PBEsol predicts that trigonal barium silicide [P-3m1] (biaxially strained by -3% in the (0001) plane) has a DOS within ~0.2 eV of EF of 0.301 states/eV per atom and an average Fermi velocity of 5.606 10⁵ m/s. optB88-vdW predicts that the W-Mo compound W3Mo [R-3m] (+2% biaxial strain parallel to (0001), zero out-of-plane strain) has a DOS within ~0.2 eV of EF of 0.525 states/eV per atom and an average Fermi velocity of 7.442 10⁵ m/s. LDA predicts that TiAg [P-6m2] (at 7.5 GPa) has a DOS within ~0.2 eV of EF of 1.145 states/eV per atom and an average Fermi velocity of 2.845 10⁵ m/s. PBE gives Hf3ZrC4 [R-3m] a DOS within ~0.2 eV of EF of 0.142 states/eV per atom. r2SCAN gives Sn2GePb2 [Imm2] a DOS within ~0.2 eV of EF of 0.179 states/eV per atom. LDA predicts that Si4CSn3 [Pm] (uniaxially strained by +1% along [010]) has a DOS within ~0.2 eV of EF of 0.162 states/eV per atom, an E(ε) − E(0) of 0.538 meV per atom and an axial stress under uniaxial loading (tensile positive) of 0.885 GPa. AM05 predicts that bcc elemental potassium has a DOS within ~0.2 eV of EF of 0.656 states/eV per atom, an average Fermi velocity of 9.000 10⁵ m/s, a VRH shear modulus G of 3.05 GPa, an E_VRH of 8.02 GPa, a C11 of 9.86 GPa and a C12 of 5.81 GPa. As measured, it has a shear modulus of 1.3 GPa (bcc), a Young's modulus of 3.53 GPa (bcc), a C11 of 3.7 GPa (cubic, single crystal, 295 K) and a C12 of 3.1 GPa (300 K). PBEsol gives the Ru-Cu-Al compound RuCuAl4 [Cmmm] (biaxially strained by -1.5% in the (100) plane) a DOS within ~0.2 eV of EF of 0.326 states/eV per atom, an E(ε) − E(0) of 5.356 meV per atom and an average in-plane stress (tensile positive) of -4.214 GPa. PBE predicts that the Au-In-Sn compound Au3In2Sn [C2/m] has a DOS within ~0.2 eV of EF of 0.291 states/eV per atom. LDA gives platinum nickel silicide (Pt3Ni3Si2) [Pmmm] a DOS within ~0.2 eV of EF of 0.425 states/eV per atom. r2SCAN gives fct iron platinum a DOS within ~0.2 eV of EF of 0.619 states/eV per atom, an average Fermi velocity of 5.351 10⁵ m/s, a spin polarization around the Fermi energy of -56.43 % and a max. atomic spin moment ms of 3.250 μ_B. When it is measured, the ordered moment is 2.8 μB (for Fe, by neutron diffraction, on a bulk sample). SCAN gives titanium niobium oxide (TiNbO4) [I-4m2] a DOS within ~0.2 eV of EF of 0.453 states/eV per atom, a spin polarization around the Fermi energy of 76.20 % and a max. atomic spin moment ms of 0.415 μ_B. PBEsol predicts that alpha-ZrSi [Pnma] (+1.12% shear strain between [010] and [100]) has a DOS within ~0.2 eV of EF of 0.265 states/eV per atom, an E(ε) − E(0) of 1.026 meV per atom and a shear stress σs of 1.700 GPa. LDA predicts that RuAg [P-6m2] (on the lattice of CoAg) has a DOS within ~0.2 eV of EF of 1.331 states/eV per atom, an average Fermi velocity of 3.495 10⁵ m/s and a max. atomic spin moment ms of 0.000 μ_B. LDA gives titanium nickel germanide (TiNiGe2) [Pmn2_1] a DOS within ~0.2 eV of EF of 0.415 states/eV per atom. r2SCAN predicts that the Ni-Au-Sn compound NiAuSn2 [P-3m1] has a DOS within ~0.2 eV of EF of 0.424 states/eV per atom and an average Fermi velocity of 7.764 10⁵ m/s. r2SCAN predicts that Ag2CuSn [Pmm2] has a DOS within ~0.2 eV of EF of 0.253 states/eV per atom. LDA predicts that Pb3SiC2 [P3m1] has a DOS within ~0.2 eV of EF of 0.282 states/eV per atom. PBE predicts that W3Mo2C5 [Cm] (+1.5% biaxial strain in the (100) plane) has a DOS within ~0.2 eV of EF of 0.178 states/eV per atom. LDA predicts that titanium gallium tin germanide (Ti2Ga2SnGe) [P4mm] has a DOS within ~0.2 eV of EF of 0.657 states/eV per atom. PBEsol predicts that HfSi4Ge5 [Cm] has a DOS within ~0.2 eV of EF of 0.159 states/eV per atom. PBE gives the Ag-Pt-Ni compound Ag2PtNi [P3m1] a DOS within ~0.2 eV of EF of 0.992 states/eV per atom, an average Fermi velocity of 3.148 10⁵ m/s, a spin polarization around the Fermi energy of -59.77 %, a max. atomic spin moment ms of 0.695 μ_B, a direction-averaged Drude plasma frequency of 5.475 eV and an in-plane Drude plasma frequency of 5.879 eV. r2SCAN predicts that HfSTe [P3m1] has a DOS within ~0.2 eV of EF of 0.155 states/eV per atom and an average Fermi velocity of 3.526 10⁵ m/s. WC gives hafnium zirconium titanium nitride (Hf2ZrTi2N5) [I4/mmm] a DOS within ~0.2 eV of EF of 0.379 states/eV per atom. r2SCAN gives BaTaO3 [Pm-3m] a DOS within ~0.2 eV of EF of 0.230 states/eV per atom. PBE predicts that calcium copper silicide (CaCu2Si2) [I4/mmm] (at 4 GPa) has a DOS within ~0.2 eV of EF of 0.293 states/eV per atom. PBEsol predicts that the Y-Pb compound YPb3 [Pm-3m] (remark: doubtful) has a DOS within ~0.2 eV of EF of 0.589 states/eV per atom and an average Fermi velocity of 6.481 10⁵ m/s. r2SCAN gives GeSb2S4 [R-3m] (biaxially strained by +0.5% in the (0001) plane) a DOS within ~0.2 eV of EF of 0.360 states/eV per atom. revPBE gives Ba2PbMoO6 [P4/mmm] a DOS within ~0.2 eV of EF of 0.358 states/eV per atom, a spin polarization around the Fermi energy of 59.96 % and a max. atomic spin moment ms of 0.443 μ_B. rev-vdW-DF2 predicts that europium zinc selenide (Eu2ZnSe3) [I4/mmm] (remark: doubtful) has a DOS within ~0.2 eV of EF of 1.143 states/eV per atom and a spin polarization around the Fermi energy of 90.30 %. LDA gives lithium vanadium selenide (Li2VSe2) [P-4m2] a DOS within ~0.2 eV of EF of 0.520 states/eV per atom, a spin polarization around the Fermi energy of 83.85 % and a max. atomic spin moment ms of 2.263 μ_B. PBEsol predicts that GeSiCSn [Cm] has a DOS within ~0.2 eV of EF of 0.310 states/eV per atom.